Simulation summary

L10 CuAu (space group P4/mmm)
functional: DFT-r2SCAN
electronic density of states near the Fermi level (within about 0.2 eV): 0.273 states/eV per atom

thallous fluoride (space group F-43m, #216)
functional: DFT-r2SCAN
average volume per atom: 27 Å³ per atom
observed: TlF (Pma2): volume = 20.52 Å³/atom (diffraction)

Ga2B3N3As2 (space group Cm, #8)
functional: DFT-PBE
mass density: 5.357 g/cm^3
mean nearest-neighbor separation: 1.749 Å
lattice constant a: 10.03 Å
b: 3.223 Å
lattice parameter c: 7.747 Å
cell angle beta (conventional cell): 115.8 degrees

AgGaSSe, two-dimensional structure
functional: PET-OMat-S (machine-learned potential)
frequency of the lowest Γ-point optical mode (negative values denote imaginary frequencies): 26.90 cm-1

Mg2LaTe3F (space group P-6m2, #187), (0001) plane strained biaxially by +0.8%
functional: DFT-PBEsol
average volume per atom: 25 Å³ per atom

Cd3HgSe4 (space group P3m1)
functional: PET-OMAD-S (machine-learned potential)
remark: without LO-TO splitting
highest phonon wavenumber at q = 0 (without LO–TO splitting): 191 cm-1

GaAlN2 (space group P3m1)
functional: MACE-MPA-0 (machine-learned potential)
K_0: 169 GPa

Fe8Co7Ni (space group P4/mmm, #123), (001) plane strained biaxially by -1%
functional: DFT-PBE
lattice constant a: 2.819 Å
lattice parameter c: 23.03 Å
mass density: 8.328 g/cm^3
mean nearest-neighbor separation: 2.456 Å
minimum first-shell distance around Ni: 2.476 Å
longest Ni–neighbour distance in the first coordination sphere: 2.476 Å